{"compound": "Fe6In2N", "space_group": "P4/mmm", "method": "PET-OMat-S (machine-learned potential)", "ΔHf [eV atom⁻¹]": 0.06}
{"compound": "NaAlSe2", "space_group": "I-42d, No. 122", "method": "SCAN+rVV10", "remark": "doubtful: it includes the strain energy of another functional's geometry", "ΔHf [eV atom⁻¹]": -1.19}
{"compound": "Li2BiSbS2Cl4", "space_group": "Amm2, No. 38", "method": "r2SCAN+D3(BJ)", "ΔHf [eV atom⁻¹]": -1.27}
{"compound": "CO2", "space_group": "Pa-3, No. 205", "method": "DFT-LDA", "ΔHf [eV atom⁻¹]": -1.44}
{"compound": "UPdSn", "space_group": "P63/mmc, No. 194", "method": "HSE06 hybrid DFT", "ΔHf [eV atom⁻¹]": -0.80}
{"compound": "Ti2PtSe6", "space_group": "C2/m", "method": "vdW-DF-C09", "ΔHf [eV atom⁻¹]": -0.86}
{"compound": "Zr3MoC4", "space_group": "I4/mmm", "method": "r2SCAN+SOC", "ΔHf [eV atom⁻¹]": -0.76}
{"compound": "NaCdPS4", "space_group": "I-4", "method": "TPSS", "remark": "doubtful: it includes the strain energy of another functional's geometry", "ΔHf [eV atom⁻¹]": -0.60}
{"compound": "NaBiSTe", "space_group": "R3m", "method": "RPA@r2SCAN", "remark": "doubtful: it includes the strain energy of another functional's geometry", "ΔHf [eV atom⁻¹]": -0.78}
{"compound": "Y3Si7", "space_group": "Cmmm, No. 65", "method": "r2SCAN meta-GGA", "ΔHf [eV atom⁻¹]": -0.36}
{"compound": "Nb6MnAl", "space_group": "Pm-3, No. 200", "method": "HSE06 hybrid DFT", "ΔHf [eV atom⁻¹]": 0.09}
{"compound": "FeGaAl", "space_group": "I4mm, No. 107", "method": "DFT-LDA", "remark": "doubtful: it includes the strain energy of another functional's geometry", "ΔHf [eV atom⁻¹]": -0.30}
{"compound": "V2Mn3CoSn2", "space_group": "R3m, No. 160", "method": "WC", "remark": "doubtful: it includes the strain energy of another functional's geometry", "ΔHf [eV atom⁻¹]": -0.08}
{"compound": "Hf3SnS7Se", "space_group": "P3m1", "method": "HSE06+D3(BJ)", "ΔHf [eV atom⁻¹]": -1.51}
{"compound": "ZnAsP", "space_group": "P3m1", "method": "DFT-LDA", "ΔHf [eV atom⁻¹]": 0.14}
{"compound": "Fe4Co2PdNi", "space_group": "P4mm, No. 99", "method": "DFT (PBEsol)", "ΔHf [eV atom⁻¹]": 0.01}
{"compound": "Sc4Co3", "space_group": "R-3m, No. 166", "method": "DFT (PBEsol)", "ΔHf [eV atom⁻¹]": -0.27}
{"compound": "Co3Ni2Cu", "space_group": "P3m1", "method": "RPA@PBEsol", "remark": "doubtful: it includes the strain energy of another functional's geometry", "ΔHf [eV atom⁻¹]": -0.01}
{"compound": "HfTaSe4", "space_group": "P-3m1, No. 164", "method": "rev-vdW-DF2", "ΔHf [eV atom⁻¹]": -1.04}
{"compound": "CBr2O4", "space_group": "Pna21", "method": "r2SCAN meta-GGA", "remark": "doubtful: it includes the strain energy of another functional's geometry", "ΔHf [eV atom⁻¹]": -0.36}
{"compound": "Ba2Sc2Sn2O", "space_group": "I4/mmm", "method": "DFT-LDA", "ΔHf [eV atom⁻¹]": -1.50}
{"compound": "HfSi4C4Sn", "space_group": "Cm", "method": "r2SCAN meta-GGA", "ΔHf [eV atom⁻¹]": 0.13}
{"compound": "Cd3Zn3S2Te4", "space_group": "P3m1", "method": "HSE06 hybrid DFT", "ΔHf [eV atom⁻¹]": -0.61}
{"compound": "SiS2", "space_group": "Pa-3, No. 205", "method": "rev-vdW-DF2", "ΔHf [eV atom⁻¹]": -0.31, "lab value": "SiS2 (Ibam): formation enthalpy -250 kJ/mol (298 K, thermochemical tables)"}
{"compound": "C16H12Te2", "space_group": "P21, No. 4", "method": "DFT-LDA", "remark": "doubtful: it includes the strain energy of another functional's geometry", "ΔHf [eV atom⁻¹]": 0.08}
{"compound": "Fe2S3", "space_group": "R-3c, No. 167", "method": "DFT-LDA", "remark": "doubtful: it includes the strain energy of another functional's geometry", "ΔHf [eV atom⁻¹]": -0.74}
{"compound": "Cs3SO4F", "space_group": "I4/mcm, No. 140", "method": "HSE06 hybrid DFT", "ΔHf [eV atom⁻¹]": -2.16}
{"compound": "La3PbB", "space_group": "Pm-3m, No. 221", "method": "PET-OMat-S (machine-learned potential)", "ΔHf [eV atom⁻¹]": -0.31}
{"compound": "Hf2ZrSnO8", "space_group": "P-42m", "method": "TPSS", "ΔHf [eV atom⁻¹]": -3.09}
{"compound": "LaLuAl2O6", "space_group": "R32", "method": "DFT-LDA", "ΔHf [eV atom⁻¹]": -3.64}
{"compound": "Ga2Se3S2", "space_group": "Cm, No. 8", "method": "DFT (PBEsol)", "ΔHf [eV atom⁻¹]": -0.42}
{"compound": "NaCl-type PuAs", "method": "DFT-LDA", "ΔHf [eV atom⁻¹]": -1.05}